DFT results

| compound | symmetry | case | measured | functional | remark | calculated VBM–CBM gap [eV] |
|---|---|---|---|---|---|---|
| ordered Sb2Te0.75Se2.25 | No. 6 | -1% axial strain in the [010] direction | - | HSE | - | 0.89 |
| Rh5B4 | No. 194 | -1.5% axial strain in the [11-20] direction | - | GGA-PBE | - | 0.00 |
| Mg5AgAuZn5 | No. 6 | (010) in-plane biaxial strain of -1.5%, no out-of-plane cell relaxation | - | LAK | - | 0.00 |
| SnZnO2 | R-3m | - | - | GGA-PBEsol | - | 0.00 |
| Pb2ZrTiO6 | No. 123 | under a pressure of 5 GPa, starting symmetry P4/mmm | - | HSE | - | 3.35 |
| SnO2 | No. 154 | fixed TiO2 cell | unstrained SnO2 (P42/mnm): band gap 3.6 eV (300 K, optical) | PBE0 | - | 4.37 |
| Ti8Al4CN3 | No. 164 | biaxially strained by -2% in the (0001) plane | - | LAK | - | 0.00 |
| ordered Bi2S1.5Te1.5 | - | free-standing 2D crystal | - | PBE+D4 | - | 0.92 |
| ordered MgSe0.25Te0.75 | No. 8 | biaxially strained by +3% in the (001) plane | - | GGA-PBE | - | 1.83 |
| ordered PbS0.5Se0.5 | No. 129 | at a pressure of 1.5 GPa | PbS0.5Se0.5 (alloy, Fm-3m) at ambient pressure: band gap 0.33 eV (300 K) | PBE+rVV10L | - | 0.33 |
| Pb2ZrHfO6 | No. 123 | - | - | r²SCAN | - | 2.87 |
| TiSiC2 | No. 156 | biaxially strained by +1.6% in the (0001) plane | - | r²SCAN | - | 1.02 |
| W2Ni3Si Laves phase | - | - | - | GGA-PBE | - | 0.00 |
| AuCuO2 | No. 166 | - | - | WC | - | 0.00 |
| TiSiO4 | No. 164 | - | - | HSE | - | 4.94 |
| SnSTe | No. 187 | - | - | PBE+D3(BJ) | - | 0.00 |
| Mg2Hg3STe4 | No. 8 | - | - | HSE06@PBE | - | 0.91 |
| Ag5CuSb2 | No. 6 | - | - | PBE+D3(BJ) | - | 0.00 |
| NiHfF6 | Fm-3m | - | - | GGA-PBE | doubtful | 1.45 |
| BiGaO3 | C2/m | -0.8% uniaxial strain along [001] | - | HSE06@PBE | - | 2.58 |
| Sn7CdO8 | Cm | - | - | HSE06@PBE | doubtful: the step to a band edge, which was taken from another method's bands, may not hold here | 0.70 |
| monoclinic HfO2 | No. 14 | (010) in-plane biaxial strain of +1%, no out-of-plane cell relaxation | unstrained HfO2 (monoclinic, P21/c): band gap 5.8 eV | HSE06@PBE | - | 5.87 |
| ordered Sn0.5Ge0.5O2 | No. 14 | (001) in-plane biaxial strain of +1.6%, no out-of-plane cell relaxation | - | PBE+D3(BJ) | - | 0.59 |
| α-V2O5 | - | - | band gap 2.23 eV | PBE0 | - | 4.08 |
| Pb4MgSnTe6 | No. 164 | fixed Pb4CdSnTe6 cell | - | PBE0 | - | 1.59 |
| InGaN2 | Pmmn | - | In0.5Ga0.5N (alloy, wurtzite, P63mc): band gap 1.75 eV (film, 295 K, optical absorption) | rev-vdW-DF2 | - | 0.28 |
| O1-NiO2 | No. 164 | biaxially strained by -0.5% in the (0001) plane | - | PBE0 | - | 3.02 |
| ZrSSe | No. 10 | fixed SnSSe cell | ZrSSe (P-3m1): band gap 1.46 eV (single crystal, n-type, approximate) | HSE | - | 1.22 |
| TaWCo3Cu | No. 160 | biaxially strained by +0.5% in the (0001) plane | - | GGA-PBEsol | - | 0.00 |
| Ce4AuAgCu2 | Pmmm | - | - | GGA-PBEsol | - | 0.00 |
| Co4PtSi10 | No. 12 | - | - | RPBE | - | 0.00 |
| Ge2Si5 | No. 8 | - | - | GFN1-xTB (tight binding) | - | 0.41 |